Calculated properties

rev-vdW-DF2 predicts that a sheet of rhombohedral GeSe [R3m] (5 layers) (remark: doubtful) has a work function Φ of 5.5 eV. Experiment gives GeSe (Pnma) a work function of 5.27 eV (photoemission).
GGA-PBE gives Ta substituting for Nb (site 2 of 3) in HfNb3Al2C2 [P3m1] (1 in 12) a DOS within ~0.4 eV of E_F of 0.351 states/eV per atom.
WC predicts that the (010) facet of monoclinic Ti₃NbCN₃ [Cm] (7.5 Å thin film) has a DOS within ~0.2 eV of E_F of 0.460 states/eV per atom.
GGA-PBEsol gives trigonal Ba₂CaF₆ [P3̄m1] a minimum optical phonon frequency ω_min at the Γ point (imaginary modes negative) of 60.91 cm^-1.
HSE06+D3(BJ) predicts that the (11-20) surface of Ga3AlAs4 [P3m1] (6.0 Å film) has a valence band maximum below the vacuum level of 5.8 eV.
RPBE predicts that the (010) facet of orthorhombic MoPAs [Cmc2₁] (11.6 Å thin film) has a DOS within ~0.2 eV of E_F of 0.336 states/eV per atom.
MACE-MPA-0 (machine-learned potential) predicts that chalcopyrite ZnGeP2 [I-42d] has a V/N of 21 Å³ per atom. In experiments on ZnGeP2 (I-42d), the volume is 20.05 Å³/atom (diffraction).
GGA-PBE gives In4Al3GaO12 [R3] a V/N of 11 Å³ per atom.
GGA-PBEsol predicts that the (010) surface of MnP-type PdGe [Pnma] (3.6 Å film) has a DOS within ~0.4 eV of E_F of 0.557 states/eV per atom.
GGA-PBEsol gives Sn2Hf3GeSi2O16 [Pmm2] an effective mass of electrons of 0.35 m0.
PBE+D3 predicts that a sheet of monoclinic Bi₃SbTe₆ [Pm] (layer count 2) (remark: doubtful) has an electron affinity χ of 3.8 eV.
r²SCAN predicts that Pt4SSe7 [Pm] (remark: doubtful: it includes the strain energy of another functional's geometry) has a heat of formation of -0.4 eV per atom.
r²SCAN gives YNaOS [P3m1] (remark: doubtful: it includes the strain energy of another functional's geometry) a heat of formation of -2.2 eV per atom.
GGA-PBE predicts that the (101̄0) facet of alpha-Co (10.8 Å thin film) has a mean nearest-neighbour distance of 2.445 Å, a separation of the film's two opposite outermost atomic planes of 9.178 Å and a minimum interatomic distance of 2.421 Å.
DFT-LDA gives the (001) facet of cubic GaHg [P2₁3] (11.4 Å thin film) a DOS within ~0.2 eV of E_F of 0.314 states/eV per atom.
GGA-PBEsol gives trigonal Ti₂Co₂NiSi₄ [P3m1] an elastic stiffness coefficient c33 of 254.3 GPa and an elastic stiffness coefficient c44 of 98.68 GPa.
r²SCAN+rVV10 gives a neutral Al vacancy in La2FeAlO6 [R-3] (40-atom cell) (remark: not the ground state) a net spin magnetic moment per cell of 17 μB and a maximum local spin moment of 3.938 μB.
GGA-PBEsol predicts that the (110) surface of Hf2TiC2O [I4/mmm] (4.5 Å film) has a work function Φ of 2.8 eV.
PET-OMat-S (machine-learned potential) gives the (001) facet of monoclinic Ba₂MnO₃ [C2/c] (6.3 Å thin film) (remark: not the ground state) a surface energy σ of 0.6 J m-2.
GGA-PBE gives a neutral vacancy on the N sublattice (V_N) (4-fold site) in rhombohedral CaRuN₂ [R3m] (vs. pure elements, 28 atoms/cell) an energy of formation of 0.6 eV.
HSE06@PBE predicts that a sheet of GeBrI [P3m1] (1 layer) has a calculated VBM–CBM gap of 3.1 eV.
GGA-PBE predicts that the (001) surface of NaIn [Fd-3m] (7.4 Å film) has a surface energy σ of 0.4 J m-2.
PET-OMat-S (machine-learned potential) predicts that the (100) facet of tetragonal CoNiSi₄ [P4/nmm] (5.7 Å thin film) has a surface energy σ of 1.5 J m-2.
TPSS gives TiTaSi4 [F222] a DOS within ~0.4 eV of E_F of 0.272 states/eV per atom.
r²SCAN gives the (110) facet of B2 IrAl [Pm3̄m] (8.5 Å thin film) a work function Φ of 5.2 eV.
GGA-PBE gives the (112̄0) facet of hexagonal CoFe [P6̄m2] (5.0 Å thin film) (remark: not the ground state) a surface energy σ of 2.1 J m-2.
r²SCAN+D3(BJ) predicts that a sheet of monoclinic MoReS₃Se [Pm] (layer count 3) has a DOS within ~0.2 eV of E_F of 0.504 states/eV per atom.
PET-OMAD-S (machine-learned potential) predicts that MgCd2Hg3S6 [Cm] has a heat of formation of -0.5 eV per atom.
AM05 gives the (001) surface of α-Sr2VO4 [I4/mmm] (12.6 Å film) a work function Φ of 1.2 eV.
PBEsol+D3(BJ) predicts that the (100) facet of tetragonal CdZn₂S₃ [I4̄m2] (5.9 Å thin film) has an electron affinity χ of 4.0 eV.
PET-OMat-S (machine-learned potential) predicts that MnCoAlIn [Imma] has a V/N of 14 Å³ per atom.
r²SCAN gives the (112̄0) facet of rhombohedral In₂Ga₂AlP₅ [R3m] (6.0 Å thin film) a surface energy σ of 0.8 J m-2.